First-principles data

Lu2PdGa8 (P4/mmm) was studied in PW91, where its theoretical band gap equals 0.00 eV. CuAgAl2Se4 (I-4) was studied in PBE0, where its theoretical band gap equals 2.86 eV. A sheet of W2S3Se was studied in PBEsol, where its theoretical band gap equals 1.84 eV. Ruddlesden–Popper Li2SrTa2O7 (I4/mmm) was studied in AM05, where its theoretical band gap equals 2.13 eV. Experimentally, it has a band gap of 3.9 eV (powder, diffuse reflectance). CuAu-ordered GaAlAs2 (P-4m2) (+2% biaxial strain in the (001) plane, other dimensions held) was studied in GW (G₀W₀@PBE), where its theoretical band gap equals 1.21 eV. Within HSE06@PBE, PbCd2SeTe2 (Cm) is found to have a theoretical band gap of 1.33 eV. Within LDA, CuBiAsCl (R3m) (external pressure of 1 GPa) is found to have a theoretical band gap of 0.53 eV. Within HSE06@PBE, Rb2TeCl3Br3 (R3m) (uniaxial strain ε = +3% along [11-20]) is found to have a theoretical band gap of 2.86 eV. ordered Ba0.5Sr0.5Al4 (Cmmm) (uniaxial strain ε = +1.6% along [100]) was studied in PBE, where its theoretical band gap equals 0.00 eV. Within HSE06@PBE, ordered In0.25Ga0.75Te (P3m1) is found to have a theoretical band gap of 0.65 eV. Within HSE06@PBE, Rb2O6IBr (R3m) (+0.5% biaxial strain in the (10-10) plane) is found to have a theoretical band gap of 4.65 eV. Within LDA, Ge4SeTe3 (C2/m) (at 2 GPa) is found to have a theoretical band gap of 0.00 eV. Within optB88-vdW, ordered Ga0.5Al0.5Se0.5S0.5 (P3m1) (-1.2% (0001) biaxial strain) is found to have a theoretical band gap of 1.37 eV. Within rev-vdW-DF2, HfSnS4 (P3m1) is found to have a theoretical band gap of 1.05 eV. Within PBE, Ti2TaWN4 (P3m1) is found to have a theoretical band gap of 0.00 eV. phenacite-type Ge3N4 (-0.5% (0001) biaxial strain) was studied in PBE, where its theoretical band gap equals 1.85 eV. alpha-MgH2 (P42/mnm) was studied in GW (G₀W₀@LDA), where its theoretical band gap equals 5.43 eV. Within r²SCAN+rVV10, alpha-PbO2-type GeO2 is found to have a theoretical band gap of 2.64 eV. Measurements on GeO2 (rutile, P42/mnm) find a band gap of 4.6 eV. Within mBJ, MgZnO2 (P3m1) is found to have a theoretical band gap of 3.58 eV. When Mg0.5Zn0.5O (alloy) is measured, the band gap is 4.5 eV (film). Within PBEsol, Ag2H2OS (Pm) is found to have a theoretical band gap of 0.00 eV. Within PBEsol, Sc6YN7 (R-3m) is found to have a theoretical band gap of 0.00 eV. A sheet of ordered W0.5Mo0.5Te2 (uniaxial Δa/a0 = +6% at fixed transverse dimensions, with a the shortest lattice vector) was studied in HSE03, where its theoretical band gap equals 1.08 eV. InGaAlN3 (P3m1) was studied in LDA, where its theoretical band gap equals 0.95 eV. PrAlO2S (P4/mmm) (lattice fixed to that of PrTiO2S) was studied in PBE, where its theoretical band gap equals 0.00 eV. zinc-blende Si0.5Ge0.5 (external pressure of 3 GPa) was studied in HSE06@PBE, where its theoretical band gap equals 1.01 eV. Measurements on Si0.5Ge0.5 (alloy, amorphous) find an optical gap of 1.43 eV (film, hydrogenated a-Si,Ge:H, about 50 at.% Ge, magnetron sputtered, Tauc plot). Mo4CoPtNi2 (P4/mmm) was studied in PBE, where its theoretical band gap equals 0.00 eV. Within HSEsol, AuInCr4Te8 (F-43m) is found to have a theoretical band gap of 0.00 eV. Within PBEsol, SrBeTiPb2 (P4/nmm) (-1.5% (001) biaxial strain) is found to have a theoretical band gap of 0.00 eV. Within WC, Ni2In-type Co2Ge (external pressure of 8 GPa) is found to have a theoretical band gap of 0.00 eV. In the lab, Co2Ge (hexagonal, P63/mmc) at ambient pressure shows a band gap of 0 eV (metallic, no gap). Within PW91, Hf2SiC3 (Cm) (lattice fixed to that of Ge2SiC3) is found to have a theoretical band gap of 0.00 eV. Within HSE06@PBE, a sheet of HfSSe (isotropic in-plane strain of +1%) is found to have a theoretical band gap of 1.78 eV. hexagonal CsMgCl3 (-3% (0001) biaxial strain) was studied in HSE06, where its theoretical band gap equals 6.65 eV. Experimentally, unstrained CsMgCl3 (P63/mmc) has a band gap of 8.5 eV.